DFT results

Crystal, Symmetry, Case, Theory, Remark, Result, expt.
phenacite-type Ge3N4, -, -, DFT (r2SCAN), -, lattice constant a 8.051 Å; lattice constant c 3.083 Å; density 5.256 g/cm³; mean distance to the nearest neighbour 1.836 Å, "a = 8.032, c = 3.078 Å (β); Ge3N4 (rhombohedral, R-3): density = 5.25 g/cm³ (pycnometry)"
rhombohedral ordered In0.5Ga0.5Te, "R-3m, No. 166", -, DFT (PBEsol), -, energy of formation -0.28 eV/atom, -
orthorhombic PdNi6In5, "Imm2, No. 44", -, SevenNet-l3i5 (machine-learned potential), -, energy of formation -0.16 eV/atom, -
Ga8P3As3Sb2, Pm, +5.4% shear strain between [001] and [010], PBE0@PBE, doubtful: a single step from semilocal orbitals may not be sound here, theoretical smallest direct gap 1.317 eV, -
m-Ni4B3, -, +1.5% biaxial strain parallel to (100), DFT (PBE), -, volume 8.7 Å³/atom, unstrained Ni4B3 (C2/c): volume = 8.52 Å³/atom (diffraction)
trigonal Na2F, "P-3m1, No. 164", -, DFT (LDA), -, density of states within about 0.2 eV of the Fermi level 0.154 states/eV per atom; mean Fermi velocity 8.265 10⁵ m/s, -
Ba3HfSn2O9, Pmmm, on the lattice of Ba3HfTi2O9, DFT (PBE), -, mean electron mass 0.27 m_e, -
monoclinic Fe2PtNi, "P2/m, No. 10", -, WC, -, net moment 1.63 μB/atom, -
GaAlNBi, Pmm2, -, DFT (PBE), without LO-TO splitting, top optical phonon 710 cm-1, -
monoclinic PbCa3O4, "C2/m, No. 12", -, MACE-MPA-0 (machine-learned potential), -, bulk modulus 98 GPa, -
ScGaN2, P3m1, on the lattice of InGaN2, hybrid DFT (HSE06), -, theoretical smallest direct gap 3.430 eV, -
Ge5Si2C3, Cm, -, PET-MAD-S 1.6 (machine-learned potential), -, energy of formation 0.67 eV/atom, -
GeTe, -, "sheet, -0.5% biaxial strain in its plane", DFT (PBE), -, theoretical band gap 0.51 eV, -
Sb4Se3S3, Pmn21, -, PBE+D3(BJ), -, theoretical smallest direct gap 0.934 eV, "Sb4Se3S3 (alloy, Pnma): band gap = 1.33 eV (nanostructure, optical absorption)"
rhombohedral ordered Sc0.5In0.5N, "R-3m, No. 166", +2.4% strain applied along the [1-100] axis, DFT (PBE), -, volume 12.4 Å³/atom, -
monoclinic CSn3, "Pm, No. 6", -, DFT (PBEsol), -, mean distance from the Sn site to its first shell of neighbours 2.713 Å, -
rhombohedral FeCl2, "R-3m, No. 166", +1.5% biaxial strain parallel to (0001), DFT (r2SCAN), -, theoretical band gap 0.00 eV, -
tetragonal TiCrCN, "P4/mmm, No. 123", at the lattice parameters of TiHfCN, DFT (PBE), -, net moment 0.70 μB/atom, -
tetragonal Ba2ZrRuO6, "P4/mmm, No. 123", -, DFT (PBEsol), doubtful, net moment 0.07 μB/atom, -
monoclinic GeSi2O6, "C2, No. 5", +1.5% strain applied along the [010] axis, rigid-ion Morse (force field), -, volume 13.9 Å³/atom, -
ordered GeS1.5Se0.5, -, "sheet, at the lattice parameters of Sn2S3Se", HSEsol, doubtful, electron affinity 5.81 eV, -
CoPdGe2Si2, R-3m, -, DFT (PBEsol), -, density of states within about 0.2 eV of the Fermi level 0.267 states/eV per atom, -
orthorhombic NbWO4, "Cmmm, No. 65", -2.4% strain applied along the [100] axis, DFT (r2SCAN), "doubtful: the average over energy may be far from the value at the Fermi level itself, and can even change the other way", density of states within about 0.2 eV of the Fermi level 0.480 states/eV per atom, -
ZnSnO3, R32, started as R32, HSE06@PBE, -, theoretical smallest direct gap 3.066 eV, "ZnSnO3 (R-3): optical gap = 3.7 eV (at an unstated temperature, by optical absorption)"